BaBiCuTe₃ in P2₁/m, #11 by HSE06 => calculated direct band gap 1.263 eV
Cl₆K₂S (110) surface in C2/m, #12, 11.1 Å film by PBEsol => calculated direct band gap 2.253 eV
Br₆Li₂Pd in P-31m, #162, two-dimensional crystal, 3 layers by HSE06+D3 => calculated direct band gap 2.291 eV
O₆Sr₂TiZr in I4/m, #87 by HSE06 => calculated direct band gap 4.207 eV
LiBiF4 in I41/a, (001) surface, 11.2 Å film by HSE06 => calculated direct band gap 5.956 eV
Ag₅BrF₄ (100) surface in I4/m, #87, 7.8 Å film by r2SCAN (remark: doubtful: the cells may differ in a second way, such as a distortion that only some of them made, so their differences needn't come from the stated change) => calculated direct band gap 0.907 eV
GaRhSe₃ in P2₁/m, #11, two-dimensional crystal, 1 layer by sX-LDA => calculated direct band gap 1.527 eV
ScVO₄ (scandium vanadate) in P2/c, #13, (010) face, 15.6 Å film by HSE06 => calculated direct band gap 3.836 eV [measured: bulk ScVO4 (I41/amd): optical gap = 3.49 eV (77 K, lowest band of the luminescence excitation spectrum)]
GeSi2 in P21/m, (010) surface, 7.8 Å film, hydrogen-capped by HISS => calculated direct band gap 2.218 eV
AlAs₄B₃ (11-20) surface in R3m, #160, 8.7 Å film by HSE06 => calculated direct band gap 1.426 eV
HgK₂Se₄Sn (001) surface in I-42m, #121, 10.4 Å film by HISS => calculated direct band gap 0.862 eV
C₄MoSi₃ (010) surface in Cm, #8, 4.6 Å film by HSE06 (remark: doubtful) => calculated direct band gap 0.417 eV
Ca₂SrTe₃ (10-10) surface in P-3m1, #164, 11.8 Å film by GAM => calculated direct band gap 0.459 eV
TiCl2 in R3m, sheet, 1 layer by HSE06+D3(BJ) => calculated direct band gap 1.539 eV, harmonic mean of the directional hole effective masses 0.447 mₑ
Mg2Cd3Te5 in I-4m2, (100) surface, 9.2 Å film by HSE06 => calculated direct band gap 2.602 eV [measured: Cd0.6Mg0.4Te (alloy, F-43m): band gap = 2.35 eV (film, 5 K)]
CdMg₂S₅Zn₂ in I-4m2, #119 by AM05 => calculated direct band gap 2.426 eV
In₂PSb (100) surface in C2, #5, 10.9 Å film by HSEsol (remark: doubtful: the k-mesh, or the interpolation on it, may be too coarse) => calculated direct band gap 1.292 eV
CaLiSb (001) surface in Pnma, #62, 12.3 Å film by WC => calculated direct band gap 1.104 eV
Bi₂Ge₂Se₅ (010) surface in Cm, #8, 5.7 Å film by HSE06 => calculated direct band gap 1.844 eV
LiBr (lithium bromide), (11-20) thin film, about 8 Å thick, with F for the outermost Br by HSE06 => calculated direct band gap 5.929 eV
BeS₃Zn₂ in Imm2, #44 by LDA (remark: doubtful: the result may owe much to the strain of another method's geometry) => calculated direct band gap 2.611 eV
HgSSeZn (110) surface in P222₁, #17, 4.1 Å film by WC => calculated direct band gap 1.839 eV
CaINSr (11-20) surface in R-3m, #166, 3.9 Å film by HISS => calculated direct band gap 2.226 eV
Cs₂PdTe₂ (010) surface in Immm, #71, 16.4 Å film by PBEsol => calculated direct band gap 0.821 eV
CdSSe₂Zn₂ (100) surface in I-4m2, #119, 4.0 Å film by LDA => calculated direct band gap 2.316 eV
CuSe₂Y in P3m1, #156 by N12-SX => calculated direct band gap 2.445 eV
Br₂Cl₄PdTl₂ (100) surface in I4/mmm, #139, 6.9 Å film by r2SCAN => calculated direct band gap 1.234 eV
S₄TeZr in P2/m, #10 by rVV10 => calculated direct band gap 1.063 eV
GeO₂ (germanium dioxide) in Cc, #9 by r2SCAN => calculated direct band gap 4.208 eV [measured: GeO2 (rutile, P42/mnm): band gap = 4.68 eV (10 K, optical absorption)]
Ba2PdPH in P21/m, (100) surface, 13.0 Å film by PBEsol => calculated direct band gap 0.356 eV
BiPSc₂ (11-20) surface in P6₃/mmc, #194, 3.8 Å film by HSE06 => calculated direct band gap 1.412 eV
Sn4GeS4Se6 in Cm by HISS => calculated direct band gap 1.310 eV, harmonic mean of the directional hole effective masses 0.463 mₑ